Calculated properties

Q: What does DFT-LDA give for the point defect Sb_Si in Sr3SiO5 [P4/ncc] (1 out of 4)?
A: The net spin magnetization integrated over the cell is 1 Bohr magnetons and the maximum spin magnetic moment on a single atom is 0.265 Bohr magnetons.

Q: What does r²SCAN give for CdHg2SeTe2 [Imm2]?
A: The a is 4.563 Å, the b lattice parameter is 4.566 Å, the unit-cell edge length c is 19.18 Å, the crystallographic density D_x is 7.048 g/cm^3, the average nearest-neighbor distance is 2.763 Å and the shortest interatomic distance is 2.687 Å.

Task: estimate the r²SCAN result for the (110) surface of Cu2SnS2Se [Cmc21] (17.3 Å film).
Answer: IP 5.04 eV

Task: estimate the HISS result for the (10-10) surface of In3PAs2 [P-3m1] (3.4 Å film).
Answer: calculated band-gap energy 0.00 eV
As measured, bulk In3PAs2 (alloy, F-43m) has a band gap of 0.7 eV (0 K, transmission edge and photoluminescence).

Task: estimate the r2SCAN+rVV10 result for the neutral point defect Va_Te (site 1 of 3) in Mo2V2S5Te3 [P3m1] (36-atom simulation cell, with respect to the elemental phases).
Answer: formation energy 1.78 eV

Task: estimate the GGA-PBEsol result for the yttrium bismuth oxide YBiO4 [C2/c] (remark: without LO-TO splitting).
Answer: highest optical phonon frequency at Γ 615 1/cm

Q: What does GGA-PBEsol give for the iron platinum antimonide Fe16Pt15Sb [I4/mmm]?
A: The DOS near E_F (about ±0.4 eV) is 0.758 states/eV per atom, the spin polarisation near the Fermi level is -36.81 % and the maximum spin magnetic moment on a single atom is 2.896 Bohr magnetons.

Q: What does r2SCAN+D4 give for K6H4ClF [C2/m] (remark: doubtful: it includes the strain energy of another functional's geometry)?
A: The ΔE_f is -1.05 eV atom⁻¹.

Task: estimate the r2SCAN+rVV10 result for intermetallic MnFe3Co2 (010) [Cmmm] (11.9 Å slab).
Answer: work function Φ 4.86 eV

Q: What does GGA-PBEsol give for the (11-20) surface of CrTiHfN3 [P3m1] (4.6 Å film) (remark: not the ground state; doubtful)?
A: The DOS near E_F (about ±0.2 eV) is 0.650 states/eV per atom and the maximum spin magnetic moment on a single atom is 2.357 Bohr magnetons.

Q: What does r²SCAN give for the neutral point defect v_N (next to 2 Al and 4 Sc) in yttrium scandium aluminum nitride YSc4AlN6 [Cm] (24-atom simulation cell, with respect to the elemental phases)?
A: The formation energy is 3.73 eV.

Q: What does SCAN+rVV10 give for the neutral point defect v_Si in nickel silicide Ni5Si2 [Cccm] (supercell of 28 atoms)?
A: The DOS near E_F (about ±0.4 eV) is 0.714 states/eV per atom.

Task: estimate the DFT-LDA result for intermetallic Rh3Co7 (010) [Amm2] (12.8 Å slab) (remark: doubtful: it includes the strain energy of another functional's geometry).
Answer: surface energy σ 3.22 J m-2

Q: What does r²SCAN give for Y2Sc2CSb2 (100) [I4/mmm] (11.1 Å slab)?
A: The average nearest-neighbor distance is 2.545 Å, the extent of the slab's atomic coordinates along the surface normal is 9.292 Å and the shortest interatomic distance is 2.172 Å.

Task: estimate the HSE result for the point defect S_Te in LaAgSeTe [P21/c] (1 out of 8) (remark: doubtful: it includes the strain energy of another functional's geometry).
Answer: substitution energy E_sub -0.16 eV

Task: estimate the r²SCAN result for the point defect H_O (site 2 of 2) in a sheet of MoO2Cl2 (1 out of 8) (remark: doubtful: the result may have an error that comes from the set-up or the analysis).
Answer: maximum spin magnetic moment on a single atom 0.380 Bohr magnetons